First-principles data

* Cs<sub>2</sub>PbSe<sub>3</sub> (space group C2/m): DFT (LDA) volume 37.6 Å^3/atom
* ordered Mg<sub>0.75</sub>Zn<sub>0.25</sub>Se (space group Cm): DFT-PBE low-frequency dielectric constant 8.2
* Pd (space group Fm-3m): DFT (LDA) volume 14.2 Å^3/atom; vs experiment: volume 14.71 Å³/atom (diffraction)
* CGe<sub>7</sub> (space group C2/m), (001) biaxial strain, ε = +0.75%: DFT (LDA) volume 19.8 Å^3/atom
* Pd<sub>3</sub>Ti (space group Pm-3m), at the lattice parameters of TiRh<sub>3</sub>: DFT-PBE (remark: without LO-TO splitting) highest Γ-point phonon frequency 235 cm-1
* O<sub>6</sub>Si<sub>2</sub>Sn (space group C222): DFT-PBE lattice parameter a 5.235 angstrom, unit cell dimension b 9.613 angstrom, c lattice constant 5.909 angstrom, mass per unit volume 3.025 g/cm³, avg. NN distance r<sub>NN</sub> 1.660 angstrom
* SnPtSe4 (space group P2/m), +0.5% biaxial strain in the (100) plane: r²SCAN+D3(BJ) calculated energy gap 0.44 eV
* In2AlGaS6 (space group Cm): MACE-MPA-0+D3(BJ) (machine-learned potential) enthalpy of formation -0.79 eV atom⁻¹